DFT results

B2AsSb (R3m) was studied in PET-OMAD-S (machine-learned potential), where its volume equals 16 Å³ per atom.

orthorhombic Al3 Eu1 Ni2 (No. 63) was studied in PBE+U, where its volume equals 17 Å³ per atom.

LuAlSn (Imma) was studied in GGA-PBE, where its volume equals 23 Å³ per atom.

Within rSCAN, L12 Mg$_3$Sn is found to have a volume of 22 Å³ per atom.

Within SevenNet-l3i5 (machine-learned potential), hexagonal Cu2 Ni1 Se3 (No. 187) (under an applied pressure of 3 GPa) is found to have a volume of 19 Å³ per atom.

Within r²SCAN, monoclinic Ta1 W1 (No. 10) (+1% uniaxial deformation along [100]) is found to have a volume of 17 Å³ per atom.

monoclinic S2 Se6 Ti1 W3 (No. 6) was studied in GFN1-xTB (tight binding), where its volume equals 18 Å³ per atom.

Within revPBE, face-centered cubic metallic silver is found to have a volume of 19 Å³ per atom. In experiments on Ag (Fm-3m), the volume is 17.06 Å³/atom (diffraction).

tetragonal Ba2 O6 Sn1 Zr1 (No. 123) was studied in MACE-MPA-0 (machine-learned potential), where its volume equals 15 Å³ per atom.

Within MACE-MPA-0 (machine-learned potential), trigonal Mg1 S2 Se2 Zn3 (No. 156) is found to have a volume of 23 Å³ per atom.

HfZrSSe3 (P3m1) (+0.75% biaxial strain in the (0001) plane) was studied in PBE+D3(BJ), where its volume equals 24 Å³ per atom.

monoclinic Hf2 K1 O6 Ti1 (No. 12) was studied in GGA-PBE, where its volume equals 16 Å³ per atom.

Within GFN1-xTB (tight binding), orthorhombic Co3 Ru1 Si8 (No. 65) (under an applied pressure of 4 GPa) is found to have a volume of 14 Å³ per atom.

rock-salt lead monotelluride was studied in GGA-PBE, where its volume equals 35 Å³ per atom. When PbTe (Fm-3m) is measured, the volume is 33.61 Å³/atom (298 K, diffraction).

ZnSiO3 (C2/m) (-0.75% uniaxial strain along [010]) was studied in PET-OMat-S (machine-learned potential), where its volume equals 10 Å³ per atom. Experimentally, unstrained ZnSiO3 (C2/c) has a volume of 11.05 Å³/atom (diffraction).

triclinic Sb4 Se3 Te3 (No. 2) (+2% (001) biaxial strain) was studied in PET-OMat-S+D3(BJ) (machine-learned potential), where its volume equals 29 Å³ per atom.

Within GGA-PBEsol, ilmenite-type zinc metatitanate is found to have a volume of 10 Å³ per atom.

Within SevenNet-l3i5 (machine-learned potential), hexagonal gadolinium sesquioxide (No. 164) (-1% (0001) biaxial strain) is found to have a volume of 14 Å³ per atom. Experimentally, unstrained Gd2O3 (Ia-3) has a volume of 15.70 Å³/atom (diffraction).

monoclinic Cu1 P2 Sb1 Se6 (No. 5) was studied in r2SCAN+D3(BJ), where its volume equals 24 Å³ per atom.

Within rev-vdW-DF2, trigonal Re2 S1 Se1 Te2 (No. 156) is found to have a volume of 22 Å³ per atom.

Within GGA-PBE, orthorhombic Ag1 Al1 Cu1 Pt1 (No. 47) (+1% (001) biaxial strain) is found to have a volume of 15 Å³ per atom.

tetragonal Bi1 Li1 Mg1 (No. 129) was studied in RPBE+D3, where its volume equals 23 Å³ per atom.

Hf2Sn2S7Te (Cm) (at 2 GPa) was studied in r²SCAN, where its volume equals 24 Å³ per atom.

Ag3Cl2Br (Immm) was studied in GGA-PBE, where its volume equals 23 Å³ per atom.